We ran DFT-PBE on AgIO3 (space group Pca21) and found that its volume is 16.8 Å³ per atom. Experimentally, it has a volume of 15.94 Å³/atom (diffraction).
We ran DFT (LDA) on Cs₂AgVS₄ (space group Fddd) and found that its formation energy is -1.03 eV per atom.
When Ca3Fe2Si3O12 (space group Ia-3d) is calculated with HSE06+D3, the isotropic shear modulus is 91.8 GPa, the isotropic Young's modulus is 231 GPa, the isotropic Poisson's ratio is 0.261, the elastic constant C11 is 298 GPa, the elastic constant C12 is 93.3 GPa and the elastic constant C13 is 93.3 GPa. In the lab, it shows a shear modulus of 90 GPa (andradite, garnet, single crystal, 298 K, 96 mol% andradite), a C11 of 289 GPa (andradite, garnet, single crystal, 298 K, 96 mol% andradite) and a C12 of 92 GPa (andradite, garnet, single crystal, 298 K, 96 mol% andradite).
We ran revPBE+D3 on CsCl-type ScIr and found that its volume is 16.0 Å³ per atom. Measurements on it find a volume of 16.48 Å³/atom (diffraction).
We ran BEEF-vdW on skutterudite cobalt triphosphide and found that its elastic constant C33 is 300 GPa, its elastic constant C44 is 110 GPa and its elastic constant C66 is 110 GPa.
When diamond (carbon) is calculated with MS2, the lattice constant a is 3.551 Å. In the lab, it shows a = 3.567 Å (diamond, natural diamond).
When α-NaFeO2-type KBiSe₂ (on the r2SCAN+rVV10 structure) is calculated with an optimally tuned hybrid with spin-orbit coupling, the calculated band gap is 1.34 eV. Measurements on it find a band gap of 1.09 eV (powder, diffuse reflectance).
When zinc-blende cadmium(II) selenide (space group F4̄3m) is calculated with r2SCAN+D3, the isotropic shear modulus is 14.8 GPa, the isotropic Young's modulus is 40.7 GPa, the isotropic Poisson's ratio is 0.374, the elastic constant C11 is 64.6 GPa, the elastic constant C12 is 48.4 GPa and the elastic constant C13 is 48.4 GPa. When CdSe (F-43m) is measured, the Young's modulus is 53 GPa (film, on GaSb (211)B substrate, nanoindentation). When CdSe (P63mc) is measured, the shear modulus is 15.3 GPa and the Poisson's ratio is 0.37.
When GdAg₂ (space group I4/mmm) is calculated with B3LYP, the formation energy is -0.34 eV per atom.
We ran revPBE+D3 on perovskite barium zirconium trisulfide (space group Pnma) and found that its volume is 24.3 Å³ per atom.
When rhodium monogermanide (RhGe) (space group Pnma) is calculated with PET-MAD (a learned potential that was trained on r2SCAN), at its own relaxed structure and not DFT's, the volume is 15.3 Å³ per atom. As measured, it has a volume of 15.01 Å³/atom (diffraction).
We ran DFT-PBE on Zr₂Ga (space group I4/mcm) and found that its lattice constant a is 6.711 Å and its lattice constant c is 5.456 Å. Measurements on it find a = 6.708, c = 5.437 Å (diffraction).